Calculated properties

Formula; Space group; Theory; Result; experiment
RbNaSc2O4; C2/m; HSE; calculated Eg^dir 5.21 eV; -
ZrGeTe4; Cmc21; HSE; calculated Eg^dir 0.91 eV; -
Rb2LiAlF6; Fm-3m; r2SCAN0; "calculated Eg^dir 11.49 eV; crystallographic density Dx 4.09 g cm⁻³; energy above the lowest-energy combination of other phases 22 meV per atom"; -
CuB3As2S2; Pmn21; HSE; calculated Eg^dir 0.58 eV; -
Sr3AsCl3; Pm-3m; HSEsol; "calculated Eg^dir 2.30 eV; crystallographic density Dx 3.37 g cm⁻³; energy above the lowest-energy combination of other phases 2 meV per atom"; -
Sr7Ti2O11; C2/m; HSE; calculated Eg^dir 4.15 eV; -
Li5Fe4O8; P1; r²SCAN; calculated Eg^dir 1.12 eV; -
SrCa2N2; P-3m1; r²SCAN; calculated Eg^dir 2.23 eV; -
TlI; F-43m; HSE; calculated Eg^dir 3.43 eV; TlI (Cmcm): band gap = 2.79 eV
CdTe; -; HSE; calculated Eg^dir 1.51 eV; band gap = 1.44 eV (298 K)
ZnBeSiO4; I212121; HSE; calculated Eg^dir 6.08 eV; -
Rb2LiCoF6; Fm-3m; HSE; calculated Eg^dir 4.14 eV; -
IrSi3P3; Cmc2_1; r²SCAN; calculated Eg^dir 1.66 eV; IrSi3P3 (Cm): smallest direct gap = 1.8 eV (powder, diffuse reflectance)
NaCu2InI6; C2/m; HSE; calculated Eg^dir 0.84 eV; -
HfZrBr4F2; P2/m; HSE; calculated Eg^dir 1.31 eV; -
thortveitite-type Mg2As2O7; -; HSE; calculated Eg^dir 5.56 eV; -
CsHg2GaS4; I-42m; HSE; calculated Eg^dir 0.50 eV; -
Tl2GeTe4; I222; HSE; calculated Eg^dir 0.80 eV; -
CdP2; I4_122; HSE; calculated Eg^dir 2.18 eV; CdP2 (P43212): band gap = 2.02 eV (single crystal, 293 K)
Li3BeH5; I4/mcm; r²SCAN; calculated Eg^dir 4.85 eV; -
open-framework Si (Si24); -; LAK; calculated Eg^dir 1.11 eV; smallest direct gap = 1.39 eV (powder, optical absorption edge)
Sc3V2F15; Pm; r2SCAN+U; calculated Eg^dir 1.84 eV; -
FeOCl-type ZrNBr; -; r2SCAN+rVV10; calculated Eg^dir 2.21 eV; -
SrV2F12; P-4m2; HSE; calculated Eg^dir 4.90 eV; -